PtRh (R-3m); r2SCAN+SOC; volume 14.5 Å³ per atom
Pt2IrAg (Pmmm); DFT (r2SCAN); calculated band gap 0.00 eV
calcium aluminum selenide (CaAl2Se4) (No. 97); PET-OMAD-S (machine-learned potential); shear modulus (Hill average) 21.44 GPa; Young's modulus (Hill average) 53.77 GPa; elastic constant C11 49.03 GPa; elastic constant C12 27.88 GPa; elastic constant C13 18.64 GPa; elastic constant C33 112.5 GPa
HfNi2Cu (I4/mmm); DFT (LDA); density of states within about 0.2 eV of the Fermi level 0.371 states/eV per atom; mean Fermi velocity 4.875 10⁵ m/s
barium copper cadmium sulfide (Ba2Cu2Cd2S5) (No. 12), uniaxially strained by -2% along [001]; DFT (r2SCAN) (remark: without LO-TO splitting); top optical phonon 306 cm⁻¹
aluminum oxide (Al2O3) (No. 160), biaxially strained by +2.4% in the (10-10) plane, cell otherwise fixed; PET-MAD-S 1.6+D3(BJ) (machine-learned potential); energy relative to the unstrained cell 15.35 meV/atom; mean in-plane stress, positive in tension 10.86 GPa
CaAgZnSi2 (I-4m2), +3% biaxial strain in the (001) plane, other dimensions held; PBEsol+SOC; calculated band gap 0.00 eV
Y4CuZn intermetallic (No. 123), constrained to the Y4AgZn lattice; DFT (LDA); density of states within about 0.2 eV of the Fermi level 1.330 states/eV per atom
La2PdZnAs2O2 (No. 115), +0.8% biaxial strain parallel to (110); PBEsol+DMFT; largest lasting moment of a d shell in the paramagnet 0.058 μB; largest instantaneous moment of a d shell 0.768 μB; mass enhancement of the quasiparticles 1.024
VZn3 intermetallic (No. 225); DFT-PBEsol (remark: doubtful: differences from other cells or methods may come from unequal k-meshes, smearings or other settings); largest spin moment on one atom 2.002 μB
Sc4SnO2Se (P-6m2); DFT-PBEsol (remark: without LO-TO splitting); top optical phonon 413 cm⁻¹
Ca5SSe4 (Immm); DFT-PBEsol; energy of formation -2.08 eV per atom
Ti3Au2In (P4/mmm); MACE-MPA-0 (machine-learned potential); volume 17.8 Å³ per atom
ZrSn2Se4Te2 (No. 156), -0.75% biaxial strain parallel to (0001); HSE06+D3(BJ); calculated band gap 0.00 eV
HfZr3Ge2N2 (P3m1); DFT-PBEsol; elastic constant C33 274.4 GPa; elastic constant C44 125.2 GPa; Poisson's ratio (Hill average) 0.282; longitudinal speed of sound in a polycrystal 5.833 km/s; transverse speed of sound in a polycrystal 3.214 km/s; elastic Debye temperature 429.2 K
chalcopyrite CuAlS2; DFT-PBEsol (remark: without LO-TO splitting); top optical phonon 436 cm⁻¹ [experimental value: highest zone-centre phonon = 446 cm⁻¹ (single crystal, 300 K, Raman scattering)]
inverse perovskite Ca3SnO, uniaxially strained by -3% along [111]; GAM; volume 23.0 Å³ per atom [experimental value: unstrained Ca3SnO (Pm-3m): volume = 22.59 Å³/atom (diffraction)]
Pd3Cu intermetallic (No. 194); SOGGA; bulk modulus 202 GPa
Sc2IrCu (Fm-3m), +1.6% biaxial strain in the (110) plane; DFT (LDA); calculated band gap 0.00 eV
MoCo intermetallic (No. 123); AM05; volume 12.4 Å³ per atom
Lu2O2Te (P-3m1); HISS+SOC; calculated band gap 0.98 eV
BaSrZnB2O6 (No. 8); mTASK; hole mass (harmonic mean over directions) 1.286 m_e
yttrium lutetium oxide (YLuO3) (No. 155); DFT (r2SCAN); energy of formation -3.83 eV per atom
zinc selenide (ZnSe) (No. 160), -2% biaxial strain parallel to (0001); LC-ωPBE; volume 21.4 Å³ per atom [experimental value: unstrained ZnSe (F-43m): volume = 22.55 Å³/atom (diffraction)]
delafossite CuAlO2 (No. 166), +3% biaxial strain parallel to (10-10); HSE06+BSE (remark: doubtful: the reference from which the result counts may be unsound); binding energy of the lowest direct exciton 0.832 eV
sodium barium tantalum oxide (NaBaTa2O6) (No. 123); DFT (r2SCAN); resistivity from phonons at 300 K (in the basal plane) 14.63 μΩ cm; resistivity from phonons at 300 K (along c) 13.65 μΩ cm; electron-phonon coupling constant λ 0.199; electrons' mean free path at 300 K 15.80 nm
Y4Rh4PbSi3 (I4mm); DFT (r2SCAN) (remark: without LO-TO splitting); top optical phonon 323 cm⁻¹
barium cadmium bismuth fluoride (BaCdBiF) (No. 129); AK13; hole mass (harmonic mean over directions) 0.472 m_e
Cs2NaAlH6 (Fm-3m); DFT (LDA); volume 14.5 Å³ per atom
CaZn3SeTe3 (No. 160), biaxially strained by +1.6% in the (0001) plane, cell otherwise fixed; HSEsol; calculated band gap 1.97 eV
magnesium aluminum selenide (MgAl2Se4) (No. 121), +3% biaxial strain parallel to (001); PET-OMAD-S (machine-learned potential); volume 25.4 Å³ per atom
GeZr2S3Se3 (No. 156), -0.75% biaxial strain parallel to (10-10); DFT (LDA); energy relative to the unstrained cell 0.670 meV/atom; mean in-plane stress, positive in tension -0.706 GPa